formula, symmetry, system, method, V/N [Å³ per atom], observed
monoclinic Na2S2O5, "P21/m, no. 11", -, PBEsol, 14.1, "Na2S2O5 (P21/c): volume = 14.71 Å³/atom (153 K, diffraction)"
cubic Pt4InSn7 intermetallic, "P-43m, no. 215", -, r2SCAN, 22.5, -
orthorhombic CsNaMg2AsP, "Imm2, no. 44", -, LDA, 26.3, -
hexagonal ScPtGa intermetallic, "P63/mmc, no. 194", -, HISS+SOC, 16.9, -
rhombohedral MgCN2 (magnesium cyanamide), "R-3m, no. 166", -, optB86b-vdW, 10.9, -
CsNO2, Cm, -, PBEsol, 23.8, -
rhombohedral Sn5S2Se2Te, "R3m, no. 160", (10-10)-plane biaxial strain: -1.2%, PBEsol, 25.7, -
L21 HfNi2Ga, -, -, SevenNet-l3i5 (machine-learned potential), 14.0, volume = 13.81 Å³/atom (diffraction)
Ti3In3Al2, P-62m, -, HSE06, 18.4, -
monoclinic Mg3Te2S, "Cc, no. 9", under 1.5 GPa, MACE-MPA-0 (machine-learned potential), 29.3, -
orthorhombic sodium palladium oxide (Na2PdO2), "Cmc21, no. 36", -, HSE06, 13.0, -
orthorhombic scandium aluminum nitride (Sc4AlN5), "Immm, no. 71", -, PBEsol, 10.6, -
HfZrO4, I-4m2, -, PET-OMat-S (machine-learned potential), 14.4, -
CO2, C2221, -, r2SCAN, 7.8, "CO2 (Pa-3): volume = 14.82 Å³/atom (150 K, diffraction)"
tetragonal hafnium vanadium oxide (HfVO4), "I41md, no. 109", -, SevenNet-0 (machine-learned potential), 11.6, -
triclinic NbW5 intermetallic, "P-1, no. 2", -, SevenNet-0 (machine-learned potential), 16.5, -
cubic scandium titanium nitride (ScTi3N4), "Pm-3m, no. 221", -, PBEsol, 9.7, -
rhombohedral TiSi3C4, "R3m, no. 160", -, AM05, 10.9, -
TiMo3C2P2, P3m1, -, optPBE-vdW, 12.8, -
monoclinic CaNb2O6 (calcium metaniobate), "C2/m, no. 12", -, PET-OMat-S+D3(BJ) (machine-learned potential), 14.0, CaNb2O6 (Pbcn): volume = 12.41 Å³/atom (diffraction)
rhombohedral HgInPSe, "R3m, no. 160", -, PET-OMAD-S (machine-learned potential), 26.9, -
cubic calcium hafnium sulfide (Ca6HfS8), "Fm-3m, no. 225", -, AM05, 23.6, -
C2F6S, P21/m, at 1 GPa, PET-MAD-S 1.6+D3(BJ) (machine-learned potential), 12.5, -
hexagonal hafnium gallium carbide (Hf2GaC), "P63/mmc, no. 194", -, PBEsol, 15.9, -